Computed values

Calculations on TiRh3 in Pm-3m (under uniaxial strain of -3% in the [001] direction) with HSE06 hybrid DFT yield a density of states N(E) averaged over approximately E_F ± 0.2 eV of 0.594 states/eV per atom, an average Fermi velocity of 5.618 10⁵ m/s, an E_strained − E_unstrained of 11.60 meV per atom and a σ_uniaxial (tensile > 0) of -8.923 GPa.

With r2SCAN meta-GGA, we obtain for Tl6AsPO8 in P3 a one-third of the trace of the high-frequency dielectric tensor of 4.257, a n_∞ (orientational average) of 2.063 and a double refraction (n_e − n_o) of 0.049.

With HSE03, we obtain for LaCu2P2 in P-3m1 a theoretical E_g of 0.00 eV.

With r2SCAN meta-GGA, we obtain for Pb3Sn2ZnTe6 in C2/m (remark: doubtful) an electron effective mass m* of 0.19 m_e.

With r2SCAN meta-GGA, we obtain for SrSnSe2 in R-3m a volume per atom of 29.6 Å³ per atom.

Calculations on Ca2ScNbO6 in R-3 (in the unit cell of Sr2ScNbO6) with SevenNet-l3i5 (machine-learned potential) (remark: without LO-TO splitting) yield an ω_max(Γ) of 729 cm^-1.

Calculations on SrCa5P3At3 in Cm (at 6 GPa) with GGA-PBEsol (remark: without LO-TO splitting) yield an ω_max(Γ) of 308 cm^-1.

With rev-vdW-DF2, we obtain for ZrAuIn in P63mc (remark: doubtful: it includes the strain energy of another functional's geometry) a ΔE_f of -0.45 eV/atom.

Calculations on Mg4MnSe2Te3 in Imm2 with PBEsol+U (remark: not the ground state) yield a net magnetic moment μ of 0.50 μB/atom.

With HSE06 hybrid DFT, we obtain for PbSi5 in C2/m (+2.4% equibiaxial strain in (001), other strain components zero) a theoretical E_g of 0.65 eV.

Calculations on V2Cu in Fmmm with GGA-PBEsol yield a volume per atom of 12.4 Å³ per atom.

Calculations on K2HgSiS2Se2 in C2 with r2SCAN meta-GGA yield a minimum optical phonon frequency ω_min at the Γ point (imaginary modes negative) of 50.38 cm^-1, a one-third of the trace of the high-frequency dielectric tensor of 5.285 and a n_∞ (orientational average) of 2.299.

With LAK, we obtain for Ti4Pt4Sn3Si in P-43m (remark: doubtful: it includes the strain energy of another functional's geometry) a ΔE_f of -0.89 eV/atom.

With r2SCAN-L, we obtain for SrLaAu2P2 in P-3m1 (-3.6% uniaxial deformation along [11-20], cell otherwise fixed) a theoretical E_g of 0.00 eV.

Calculations on WCu4Al in Cmmm with GGA-PBEsol yield a minimum optical phonon frequency ω_min at the Γ point (imaginary modes negative) of 131.1 cm^-1, an electron-phonon coupling strength λ of 0.499 and an electronic MFP λ_e (T = 300 K) of 5.239 nm.

With DFT-LDA, we obtain for WC-type ZrS in P-6m2 (+2% equibiaxial strain in (10-10), other strain components zero) a density of states N(E) averaged over approximately E_F ± 0.2 eV of 0.119 states/eV per atom, an E_strained − E_unstrained of 15.38 meV per atom and a mean in-plane stress (negative in compression) of 7.129 GPa.

With HSE03, we obtain for TiTa3V2N6 in R32 a volume per atom of 9.6 Å³ per atom.

Calculations on CaMg2Al2Se6 in P1 with PET-OMat-S (machine-learned potential) yield a Debye temperature Θ_D from the average sound velocity of 215.4 K.

With MS2, we obtain for In5NP3As in Imm2 (remark: doubtful: the gap is so narrow that the bands may be crossed or inverted) a theoretical E_g of 0.06 eV.

With r2SCAN meta-GGA, we obtain for Hg3Zn3S4Te2 in Cm a theoretical E_g of 0.40 eV.

Calculations on ScRhGa in P-6m2 with HSE06 hybrid DFT yield a minimum optical phonon frequency ω_min at the Γ point (imaginary modes negative) of 94.88 cm^-1.

With mBEEF, we obtain for Zr2Si in I4/mcm a volume per atom of 19.2 Å³ per atom. Experimentally, it has a volume of 19.39 Å³/atom (diffraction).

With HSE06+BSE, we obtain for Mg3ZnO4 in C2/m (+1.5% biaxial strain in the (100) plane) an index of refraction n at a wavelength of 589 nm accounting for electron-hole attraction of 1.924.

Calculations on Sc2HfN3 in I4/mmm with GGA-PBEsol yield a volume per atom of 11.2 Å³ per atom.